Computed values

Pt5PdCo2 in No. 139, ε_[001] = +1.2%, uniaxial
functional: DFT (PBEsol)
volume: 14.0 Å³ per atom

NiAs-type AlAs in P63/mmc, -1.2% biaxial strain in the (0001) plane
functional: GFN1-xTB (tight binding)
remark: doubtful: it relaxed to a cell whose proportions differ from the given one's by over 8%
volume: 16.5 Å³ per atom
measured: unstrained AlAs (F-43m): volume 22.67 Å³/atom (diffraction)

In4TeSeS2 in No. 160
functional: HSE06+D3(BJ)
volume: 28.0 Å³ per atom

ZnSiO3 in R3c
functional: rigid-ion Morse (force field)
volume: 8.9 Å³ per atom
measured: ZnSiO3 (C2/c): volume 11.05 Å³/atom (diffraction)

AlLaLi2O4 in No. 121, +0.8% isotropic strain within the (110) plane
functional: MACE-MPA-0 (machine-learned potential)
volume: 11.7 Å³ per atom

Ti2Na2RbCsO6 in No. 38, ε_[100] = +1.2%, uniaxial
functional: DFT (PBEsol)
volume: 15.3 Å³ per atom

wurtzite ZnO in P63mc
functional: r2SCAN meta-GGA
volume: 11.8 Å³ per atom
measured: volume 11.90 Å³/atom (293 K, diffraction)

PtLi2H6 in No. 225, +1.2% isotropic strain within the (001) plane
functional: r2SCAN meta-GGA
volume: 8.5 Å³ per atom

AuIn in P63/mmc
functional: r2SCAN meta-GGA
volume: 22.4 Å³ per atom

chalcopyrite InLiS2
functional: PET-OMat-S+D3(BJ) (machine-learned potential)
volume: 22.1 Å³ per atom
measured: InLiS2 (Pna21): volume 22.43 Å³/atom (diffraction)

SbSeCl in No. 12
functional: r²SCAN+D3(BJ)
volume: 28.2 Å³ per atom

SnZnCa in No. 186
functional: DFT (PBEsol)
volume: 22.8 Å³ per atom
measured: volume 23.86 Å³/atom (diffraction)

AlInSe2 in Cm
functional: PET-OMAD-S (machine-learned potential)
volume: 22.5 Å³ per atom

ZnPt2Rh in No. 119
functional: r2SCAN meta-GGA
volume: 14.4 Å³ per atom

solid hydrogen peroxide (HO) in No. 92, +2.4% isotropic strain within the (110) plane
functional: HSE06+D3
remark: doubtful: two programs disagree under rVV10
volume: 8.0 Å³ per atom
measured: unstrained HO (P41212): volume 8.24 Å³/atom (diffraction)

PdSe2Br2Cl4 in P-1, at 4 GPa
functional: PET-OMAD-S+D3(BJ) (machine-learned potential)
volume: 21.6 Å³ per atom

WMnBaO6 in No. 149, ε_[11-20] = -2%, uniaxial
functional: DFT (PBEsol)
volume: 14.1 Å³ per atom

Al4P2AsSb in No. 25
functional: DFT (PBEsol)
volume: 23.0 Å³ per atom

Cd2Hg3STe4 in Cm
functional: DFT (PBEsol)
volume: 32.3 Å³ per atom

Ti4ScHf3P4 in No. 107
functional: GAM
volume: 15.4 Å³ per atom

VTiGeSi3 in No. 5
functional: r2SCAN meta-GGA
volume: 13.7 Å³ per atom

wolframite-type WMgO4
functional: DFT (PBEsol)
volume: 11.0 Å³ per atom
measured: volume 10.98 Å³/atom (diffraction)

K2Rb2SeS in No. 31
functional: mBEEF
volume: 35.2 Å³ per atom

Pd2NbHf3 in No. 99
functional: mBEEF
volume: 18.4 Å³ per atom

ZrY2N3 in No. 164, at 12 GPa
functional: HSE06 hybrid DFT
volume: 12.8 Å³ per atom

TiO2(B)
functional: BEEF-vdW
volume: 12.3 Å³ per atom
measured: TiO2 (P42/mnm): volume 10.39 Å³/atom (300 K, diffraction)

1T-PdSe2 in No. 164, at 5 GPa
functional: r2SCAN meta-GGA
volume: 18.9 Å³ per atom
measured: PdSe2 (Pbca) at ambient pressure: volume 21.20 Å³/atom (diffraction)

Ge2F2IBr in No. 9
functional: r²SCAN+rVV10
volume: 23.8 Å³ per atom

Rh2GeSb in Pmc21
functional: r2SCAN meta-GGA
volume: 17.0 Å³ per atom

RuNb3Ti in No. 160
functional: MS0
volume: 16.5 Å³ per atom

Zr2Au in I4/mcm
functional: DFT (PBEsol)
volume: 20.6 Å³ per atom
measured: Zr2Au (I4/mmm): volume 20.52 Å³/atom (diffraction)

Ag5Hf in No. 123, +2% isotropic strain within the (001) plane
functional: DFT (PBEsol)
volume: 17.5 Å³ per atom